First-principles data

Task: estimate the HSE06 result for the (010) surface of CoNiB (Fdd2) (9.2 Å film).
Answer: work function 5.1 eV

Q: What does PBEsol give for TiPdNiAl (F-43m)?
A: The volume is 14 Å³ per atom.

Q: What does vdW-DF-cx give for the (001) face of MgS (magnesium monosulfide) (P4_2/mnm) (10.2 Å film)?
A: The ionization potential is 6.1 eV.

Task: estimate the HSEsol result for the (110) surface of LiAlSe2 (I-42d) (10.3 Å film) (remark: doubtful: it includes the strain energy of another functional's geometry).
Answer: surface energy 0.6 J/m²

Task: estimate the HSE06 result for a Zn_Pt center in RuRh2Pt (I4/mmm) (12.5% Zn).
Answer: density of states within about 0.4 eV of the Fermi level 0.769 states/eV per atom

Task: estimate the rev-vdW-DF2 result for TiMoSeTe3 (P3m1).
Answer: density of states within about 0.4 eV of the Fermi level 0.502 states/eV per atom

Task: estimate the PBEsol result for Ti3CuGa3 (C2/m).
Answer: lowest optical phonon at the zone centre (negative if imaginary) 79.20 cm⁻¹

Task: estimate the HSE06 result for delafossite silver indium oxide (R-3m).
Answer: calculated widest gap near the Fermi level 1.699 eV and calculated gap between filled and empty levels 1.699 eV
In the lab, AgInO2 (R-3m) shows an optical gap of 2.1 eV (from a Tauc plot, at an unstated temperature, by diffuse reflectance, on a powder).